We ran DFT (r2SCAN) on Si₂GeSn (space group P3m1) (-1.5% uniaxial strain along [1-100]) and found that its volume is 23.9 Å³ per atom. When Hf₃ZrS₆Se₂ (space group Pm) (+1.5% biaxial strain in the (001) plane) is calculated with PET-MAD-S 1.6+D3(BJ) (machine-learned potential), the volume is 23.6 Å³ per atom. We ran PET-OMAD-S (machine-learned potential) on SrPbTi₂O₆ (space group P4/mmm) (-1.2% biaxial strain in the (001) plane) and found that its volume is 11.7 Å³ per atom. When Sb₂O (space group Cmce) (at 6 GPa) is calculated with PET-OMat-S (machine-learned potential), the volume is 21.4 Å³ per atom. We ran SCAN on BeTe (beryllium telluride) (space group F-43m) and found that its volume is 22.4 Å³ per atom. When NaH (space group Fm-3m) is calculated with MACE-MPA-0 (machine-learned potential), the volume is 14.4 Å³ per atom. Experimentally, it has a volume of 14.53 Å³/atom (diffraction). When TiSi (titanium monosilicide) (space group Cmmm) is calculated with DFT (LDA), the volume is 13.8 Å³ per atom. When Sr₂PbNbO₆ (space group P4/mmm) is calculated with WC, the volume is 14.9 Å³ per atom. We ran DFT (r2SCAN) on LiPt₇ (space group Fm-3m) (-0.8% uniaxial strain along [110]) and found that its volume is 14.8 Å³ per atom. Measurements on unstrained LiPt7 (Fm-3m) find a volume of 14.41 Å³/atom (diffraction). We ran MACE-MPA-0 (machine-learned potential) on Sc₃Co₂Ge₃ (space group Cmcm) (-2% biaxial strain in the (001) plane) and found that its volume is 16.0 Å³ per atom. Experimentally, unstrained Sc3Co2Ge3 (Cmcm) has a volume of 16.76 Å³/atom (diffraction). We ran DFT (LDA) on Sn₄AsF₄Cl (space group Cm) (at 6 GPa) and found that its volume is 17.0 Å³ per atom. When CoAg₂Al₃ (space group P3m1) (-2% uniaxial strain along [1-100]) is calculated with DFT-PBE, the volume is 15.4 Å³ per atom. When Ga3Al2InSb6 (space group Cm) (+1.6% uniaxial strain along [100]) is calculated with PET-OMat-S (machine-learned potential), the volume is 25.1 Å³ per atom. We ran DFT-PBEsol on Al₄PAs₂Sb (space group Pmm2) and found that its volume is 23.7 Å³ per atom. When Co₃PtPdNi (space group Pmm2) is calculated with EAM (force field), the volume is 12.3 Å³ per atom. When B20 ruthenium monosilicide (+3% biaxial strain in the (001) plane) is calculated with AM05, the volume is 13.3 Å³ per atom. We ran DFT-PBE on Sc₂YN₃ (space group P-3m1) and found that its volume is 12.6 Å³ per atom. We ran DFT-PBEsol on Pt8GeSi7 (space group Pm) (-2.25% biaxial strain in the (010) plane) and found that its volume is 14.8 Å³ per atom. We ran DFT-PBE on WMoN₂ (space group P-6m2) and found that its volume is 10.3 Å³ per atom. We ran DFT-PBE on ZrTiSi2 (space group P21/m) and found that its volume is 16.4 Å³ per atom. When Pb₃ZrTi₂O₉ (space group Cmmm) (at 8 GPa) is calculated with r2SCAN+rVV10, the volume is 12.3 Å³ per atom. We ran DFT-PBEsol on BaS₂ (barium disulfide) (space group I4/mmm) and found that its volume is 27.3 Å³ per atom. In experiments on BaS2 (C2/c), the volume is 29.04 Å³/atom (diffraction). We ran PET-OMAD-S (machine-learned potential) on CuCoTiO₄ (space group Imma) (-0.5% biaxial strain in the (001) plane) and found that its volume is 9.8 Å³ per atom. We ran DFT-PBE on ScInN₂ (space group R-3m) (+2% biaxial strain in the (0001) plane) and found that its volume is 12.6 Å³ per atom. When CaZrO₃ (calcium zirconate) (space group P3m1) (-2% biaxial strain in the (0001) plane) is calculated with DFT-PBE, the volume is 12.6 Å³ per atom. Measurements on unstrained CaZrO3 (Pm-3m) find a volume of 12.99 Å³/atom (diffraction). We ran DFT-PBEsol on wurtzite zinc selenide and found that its volume is 22.4 Å³ per atom. As measured, ZnSe (P63mc) has a volume of 22.39 Å³/atom (diffraction). We ran DFT-PBEsol on Li4InGe (space group P-6m2) and found that its volume is 16.9 Å³ per atom. When alpha-quartz silica (+1% uniaxial strain along [0001]) is calculated with non-SCC DFTB (tight binding), the volume is 12.4 Å³ per atom. As measured, unstrained SiO2 (P3221) has a volume of 12.55 Å³/atom (diffraction). We ran DFT-PBE on anatase TiO2 (space group I41/amd) and found that its volume is 11.7 Å³ per atom. In experiments on it, the volume is 11.37 Å³/atom (298 K, diffraction). When PbLaScO₄ (space group I4mm) (+3% uniaxial strain along [001]) is calculated with DFT-PBEsol, the volume is 14.6 Å³ per atom. When GaFeO₃ (space group Pm-3m) is calculated with DFT (r2SCAN), the volume is 10.3 Å³ per atom. When Ag₂Cu₃InSn₂ (space group Pm) is calculated with DFT-PBE, the volume is 18.7 Å³ per atom.